{"compound": "CrZnPO5", "space_group": "P-1, triclinic", "system": "Au substitutional on Zn, 1-in-4 replacement", "method": "PBEsol", "remark": "doubtful: the moment doesn't fit the electron count, so bands are partly filled on this k-mesh", "net spin moment of the cell [μB]": 0.503, "largest spin moment on one atom [μB]": 2.260}
{"compound": "SrHN(110)", "space_group": "Pnma, orthorhombic", "system": "10.4 Å thick", "method": "PBEsol", "ionization energy [eV]": 3.03}
{"compound": "PtScMg", "space_group": "Pnma, orthorhombic", "method": "PBEsol", "remark": "without LO-TO splitting", "top optical phonon [cm-1]": 307}
{"compound": "Zn2RuZr3", "space_group": "P-3m1, trigonal", "system": "neutral B at an interstitial site, 36-atom supercell", "method": "HSE06", "calculated gap between filled and empty levels [eV]": 0.000}
{"compound": "Ni6La8CO15", "space_group": "C2/m, monoclinic", "method": "LDA", "density of states within about 0.4 eV of the Fermi level [states/eV per atom]": 0.493, "spin polarisation near the Fermi level [%]": -19.90, "largest spin moment on one atom [μB]": 0.378}
{"compound": "H2MoO3Cl2", "space_group": "Pmn2_1, orthorhombic", "system": "Ta substitutional on Mo, 1-in-4 replacement", "method": "LDA", "remark": "doubtful: it includes the strain energy of another functional's geometry", "substitution energy [eV]": -0.65}
{"compound": "Na2KAsI6", "space_group": "R3, rhombohedral", "system": "neutral K-on-Na antisite defect (site 2 of 2), supercell size: 40 atoms, reference: pure elements", "method": "r2SCAN+D3(BJ)", "defect formation energy [eV]": -0.34}
{"compound": "Ni2Fe(10-10)", "space_group": "P-62m, hexagonal", "system": "17.6 Å thick", "method": "PBEsol", "calculated band gap [eV]": 0.00}
{"compound": "Ag7Cu2", "space_group": "P-1", "system": "(100) surface, 4.8 Å film", "method": "MACE-MPA-0 (machine-learned potential)", "remark": "doubtful: a label or description may not fit the structure that was computed", "surface energy [J/m2]": 0.91}
{"compound": "L12-ordered CuAu3", "system": "Ge substitutional on Au, 1-in-24 replacement", "method": "r2SCAN+D3(BJ)-ATM", "density of states within about 0.4 eV of the Fermi level [states/eV per atom]": 0.298}
{"compound": "scheelite-type calcium molybdate", "space_group": "I4_1/a, tetragonal", "system": "vanadium substitutional on Mo, 1-in-8 replacement", "experiment": "undoped CaMoO4 (I41/a): band gap 3.87 eV (powder, optical band gap)", "method": "r2SCANh", "calculated widest gap near the Fermi level [eV]": 3.733, "calculated gap between filled and empty levels [eV]": 0.565, "net spin moment of the cell [μB]": 1, "largest spin moment on one atom [μB]": 0.239}
{"compound": "Ag4RuY5(101)", "space_group": "P4/mmm, tetragonal", "system": "10.3 Å thick", "method": "HSE06", "remark": "doubtful: it includes the strain energy of another functional's geometry", "surface energy [J/m2]": 1.23}
{"compound": "Sr3Rh4Zn2", "space_group": "C2/m", "system": "(001) surface, 8.3 Å film", "method": "rev-vdW-DF2", "density of states within about 0.2 eV of the Fermi level [states/eV per atom]": 1.021}
{"compound": "VHf2Se3Te3", "space_group": "Cm, monoclinic", "system": "freestanding sheet, 1 ML", "method": "rVV10", "cleavage energy [J/m2]": 0.40}
{"compound": "HgCd4Te5", "space_group": "Cm, monoclinic", "method": "PBEsol", "remark": "without LO-TO splitting", "top optical phonon [cm-1]": 152}
{"compound": "NaRhS2", "space_group": "P-3m1", "system": "(11-20) surface, 9.0 Å film", "method": "HSE12s", "electron affinity [eV]": 4.11}
{"compound": "Sn4Pd2Ir(10-11)", "space_group": "R-3m, rhombohedral", "system": "10.8 Å thick", "method": "r2SCAN+SOC", "work function [eV]": 4.36}
{"compound": "In3Ni2(11-20)", "space_group": "P-3m1, trigonal", "system": "8.7 Å thick", "method": "HSE06", "density of states within about 0.2 eV of the Fermi level [states/eV per atom]": 0.355}
{"compound": "Ag2Ga4As2Se3S", "space_group": "C2", "method": "PBEsol", "energy of formation [eV/atom]": -0.37}
{"compound": "In2Mg7(11-20)", "space_group": "P-31m, trigonal", "system": "5.5 Å thick", "method": "HSE06", "remark": "doubtful: the cells may differ in a second way, such as a distortion that only some of them made, so their differences needn't come from the stated change", "density of states within about 0.2 eV of the Fermi level [states/eV per atom]": 0.306}
{"compound": "CoRh4Ir5(101)", "space_group": "P4/mmm, tetragonal", "system": "10.6 Å thick", "method": "r2SCAN", "net moment [μB/atom]": 0.22}
{"compound": "Ir2Co5", "space_group": "R-3m", "method": "PBEsol", "volume [Å³/atom]": 11.8}
{"compound": "W3VTa2(110)", "space_group": "P4/mmm, tetragonal", "system": "6.7 Å thick", "method": "r2SCAN", "mean distance to the nearest neighbour [Å]": 2.689, "distance between the film's outermost nuclei [Å]": 4.513, "shortest distance between two atoms [Å]": 2.595}
{"compound": "FeTeS", "space_group": "P2/m, monoclinic", "method": "mBEEF", "density of states within about 0.4 eV of the Fermi level [states/eV per atom]": 0.553}
{"compound": "Zn2HgCd2Se5(11-20)", "space_group": "R3m, rhombohedral", "system": "6.3 Å thick", "method": "HSE06", "ionization energy [eV]": 6.13}
{"compound": "In3PdCa3Ge2", "space_group": "P31m, trigonal", "system": "As substitutional on Ge, 1-in-6 replacement", "method": "PBEsol", "remark": "doubtful: the k-mesh, or the interpolation on it, may be too coarse", "density of states within about 0.4 eV of the Fermi level [states/eV per atom]": 0.284}
{"compound": "Ir2YLaP2O2", "space_group": "P4mm, tetragonal", "system": "Se substitutional on P (site 1 of 2), 1-in-8 replacement", "method": "HSE06", "substitution energy [eV]": 0.80}
{"compound": "Cs2Rb2K4PdPt3Te8", "space_group": "P1", "method": "HSE06", "energy of formation [eV/atom]": -0.96}
{"compound": "AgCaF3", "space_group": "R3c, rhombohedral", "system": "neutral Ca vacancy defect, supercell size: 30 atoms, reference: pure elements", "method": "r2SCAN", "defect formation energy [eV]": 10.22}
{"compound": "Cu2IrMg3", "space_group": "P-3m1, trigonal", "method": "r2SCAN", "volume [Å³/atom]": 15.0}
{"compound": "Sr4Ba3O7", "space_group": "Immm, orthorhombic", "system": "Ca substitutional on Sr (site 2 of 2), 1-in-8 replacement", "method": "HLE16", "calculated widest gap near the Fermi level [eV]": 3.885, "calculated gap between filled and empty levels [eV]": 3.885}
{"compound": "Fe7Ir", "space_group": "P4/mmm", "system": "Ag substituting for Ir, 1 in 4", "method": "PBEsol", "density of states within about 0.4 eV of the Fermi level [states/eV per atom]": 0.950, "spin polarisation near the Fermi level [%]": 14.01, "net spin moment of the cell [μB]": 67.73, "largest spin moment on one atom [μB]": 2.457}